DFT results

Task: estimate the DFT-PBE result for Al4 Os1 Ru1 (100) (C2/m) (slab thickness = 8.4 Å).
Answer: work function 3.2 eV

Q: What does r2SCAN+rVV10 give for Mo2 Nb2 W1 (10-11) (R-3m) (slab thickness = 11.3 Å)?
A: The work function is 3.5 eV.

Task: estimate the DFT-PBEsol result for a sheet of HfTaTe4 (P2/m) (1 layer).
Answer: work function 4.5 eV

Q: What does vdW-DF-C09 give for rock-salt manganese(II) oxide (001) (slab thickness = 8.7 Å) (remark: not the ground state)?
A: The work function is 3.1 eV.

Q: What does DFT-PBE give for Cu1 Ge1 Hf1 (001) (I4/mmm) (slab thickness = 20.0 Å)?
A: The work function is 3.4 eV.

Task: estimate the rev-vdW-DF2 result for a sheet of GeIn2Te4 (R3m) (2 layers) (remark: doubtful).
Answer: work function 5.3 eV

Task: estimate the DFT (LDA) result for Al1 Co2 Rh1 (110) (Pmmm) (slab thickness = 6.3 Å).
Answer: work function 5.0 eV

Task: estimate the DFT-PBE result for the (100) face of NbAs2 (niobium diarsenide) (C2/m) (slab thickness = 8.2 Å).
Answer: work function 4.6 eV

As measured, the (0001) surface of Ru (P63/mmc) has a work function of 5.52 eV (single crystal, (0001) face, photoemission).
Q: What does DFT-PBE give for the (0001) surface of hcp Ru (P63/mmc) (4.2 Å film)?
A: The work function is 5.0 eV.

Task: estimate the revPBE result for Hf1 Ni2 Si2 (100) (I4/mmm) (slab thickness = 7.5 Å).
Answer: work function 4.3 eV

Q: What does DFT-PBEsol give for arsenopyrite-type cobalt diantimonide (001) (slab thickness = 11.5 Å)?
A: The work function is 4.5 eV.

Q: What does vdW-DF give for C2 Mo1 Si1 (11-20) (P3m1) (slab thickness = 4.7 Å)?
A: The work function is 4.6 eV.

Q: What does DFT (r2SCAN) give for a (100) film of Fe2Co5 (about 8 Å thick ({310} on the underlying cubic axes), with Mn for the outermost Fe)?
A: The work function is 3.9 eV.

Task: estimate the PBE+D3(BJ) result for a sheet of InPN2 (P3m1) (1 layer) (remark: doubtful).
Answer: work function 4.2 eV

Q: What does DFT-PBE give for Co1 Mo2 Ni1 (110) (Pmmm) (slab thickness = 6.5 Å)?
A: The work function is 4.9 eV.

Q: What does DFT (r2SCAN) give for epsilon-dititanium nitride (001) (slab thickness = 6.0 Å)?
A: The work function is 3.1 eV.

In experiments on La1 Mn1 Si1 (P4/nmm), the work function is 3.2 eV.
Task: estimate the AM05 result for La1 Mn1 Si1 (100) (P4/nmm) (slab thickness = 8.0 Å).
Answer: work function 2.5 eV

Task: estimate the BLYP result for B20 manganese monosilicide (001) (slab thickness = 4.5 Å).
Answer: work function 3.8 eV

In experiments on InSe (R3m), the work function is 4.5 eV ((001) face, XPS secondary-electron cutoff).
Task: estimate the DFT (LDA) result for the (010) face of InSe (indium monoselenide) (Pnnm) (slab thickness = 16.7 Å).
Answer: work function 4.4 eV

Task: estimate the DFT-PBE result for Ni1 Pt1 V1 (010) (Imm2) (slab thickness = 5.5 Å).
Answer: work function 4.5 eV

Q: What does DFT-PBE give for N2 Sc1 Ti1 (010) (Pmmn) (slab thickness = 4.4 Å)?
A: The work function is 2.3 eV.

Measurements on FeSe (P4/nmm) find a work function of 5.05 eV (on the (001) face, by laser photoemission, on a cleaved crystal).
Task: estimate the DFT (LDA) result for a two-dimensional structure of FeSe (iron selenide) (P4/nmm) (4 monolayers) (remark: doubtful).
Answer: work function 4.6 eV

Q: What does DFT-PBEsol give for a (11-20) film of MoP (about 10 Å thick, with Sb for the outermost P)?
A: The work function is 4.7 eV.

Task: estimate the DFT (r2SCAN) result for Mo1 N1 Ti1 (100) (I-4m2) (slab thickness = 6.4 Å).
Answer: work function 3.9 eV